Calculated properties

face-centered cubic Pd, (001) plane strained biaxially by -1% by revPBE+SOC => average DOS within approximately ±0.2 eV of the Fermi level 2.023 states/eV per atom, avg. Fermi velocity vF 2.919 10⁵ m/s
lithium niobite (LiNbO2) by GW (G₀W₀@PBEsol) => calculated minimum direct energy gap 2.431 eV
GeSe, 2D sheet, uniaxial Δa/a0 = +0.8%, with a the shortest lattice vector by DFT (PBEsol) => electron band mass 0.21 m0
monoclinic ordered PtNiSi0.5Ge1.5 in Pm, -0.5% uniaxial strain parallel to [001] by DFT (PBEsol) => average DOS within approximately ±0.2 eV of the Fermi level 0.360 states/eV per atom, ΔE vs. the undeformed cell 0.176 meV atom⁻¹, longitudinal stress in uniaxial tension (+) or compression (−) -0.633 GPa
rhombohedral Li4PCl in R-3m by DFT (PBE) => formation energy per atom -1.0 eV atom⁻¹
α-LiFeO2-type LiInO2, -1% uniaxial strain parallel to [001] by DFT (PBEsol) => ΔE vs. the undeformed cell 0.209 meV atom⁻¹, longitudinal stress in uniaxial tension (+) or compression (−) -0.615 GPa
β-SiC, +2% biaxial (111) strain at constant perpendicular cell length by GFN1-xTB (tight binding) => ΔE vs. the undeformed cell 14.18 meV atom⁻¹, average in-plane normal stress (+ tensile, − compressive) 9.652 GPa
orthorhombic ordered Sc0.5In0.5N in Pmm2, (001) plane strained biaxially by +1.5% by SCAN => calculated energy band gap 1.8 eV
As2FeGaO6 in R3, on the lattice of Sb2FeGaO6 by revPBE => max. atomic spin moment ms 3.941 μB
monoclinic ordered Hf0.5Ti0.5TaSi4 in Pm, -3.6% biaxial (001) strain at constant perpendicular cell length by DFT (r2SCAN) => average DOS within approximately ±0.4 eV of the Fermi level 0.355 states/eV per atom, ΔE vs. the undeformed cell 57.58 meV atom⁻¹, average in-plane normal stress (+ tensile, − compressive) -18.64 GPa
monoclinic Bi3SbTe6 in Pm, (001) plane strained biaxially by -1.5% by SevenNet-0+D3(BJ) (machine-learned potential) => ΔE vs. the undeformed cell 2.079 meV atom⁻¹, average in-plane normal stress (+ tensile, − compressive) -0.692 GPa
trigonal VPtSSe3 in P3m1 by DFT (LDA) => magnetization M 0.2 μB/atom
β-Si3N4 in P63/m, relaxed from P63 by DFT (PBE) (remark: doubtful: it includes the strain energy of another functional's geometry) => formation energy per atom -1.1 eV atom⁻¹ [measured: formation enthalpy = -828 kJ/mol (powder, 298.15 K, fluorine combustion calorimetry)]
rhombohedral Mn5CuSe6 in R-3 by RPBE (remark: not the ground state) => magnetization M 1.8 μB/atom
orthorhombic ZrSi2O6 in C222 by DFT (LDA) => mean atomic volume 17 A^3/atom
Mg2Pb in Fm-3m, on the lattice of Mg2Sn by DFT (r2SCAN) => bulk modulus B0 48 GPa [measured: unstrained Mg2Pb (Fm-3m): bulk modulus = 38.6 GPa (Voigt average from measured stiffnesses)]
monoclinic AlTaO4 in P21 by mBJ => electron band mass 2.70 m0
TiO2 (anatase), -1.5% uniaxial strain parallel to [001] by DFT (PBE) => mean atomic volume 12 A^3/atom [measured: unstrained TiO2 (I41/amd): volume = 12.01 Å³/atom (diffraction)]
orthorhombic ordered AlP0.25As0.5Sb0.25 in Pmm2, +2.4% uniaxial strain parallel to [100] by GW (G₀W₀@PBE) => calculated energy band gap 1.4 eV
hexagonal W3ReS8 in P-6m2 by r2SCAN+rVV10 (remark: doubtful: it includes the strain energy of another functional's geometry) => formation energy per atom -0.8 eV atom⁻¹
rhombohedral Fe3TeO6 in R3 by DFT (r2SCAN) => average DOS within approximately ±0.2 eV of the Fermi level 0.780 states/eV per atom, spin polarization ratio near the Fermi energy -12.79 %, max. atomic spin moment ms 3.930 μB
HfO2 in P42/nmc, -2.4% biaxial strain in the (001) plane by MACE-MPA-0 (machine-learned potential) => ΔE vs. the undeformed cell 24.57 meV atom⁻¹, average in-plane normal stress (+ tensile, − compressive) -15.12 GPa
MgZn2O3 in P3m1, -2% biaxial strain in the (0001) plane by DFT (PBEsol) (remark: without LO-TO splitting) => top zone-centre optical mode 643 cm-1
ZrWO4 in P2/c by DFT (PBE) => formation energy per atom -2.4 eV atom⁻¹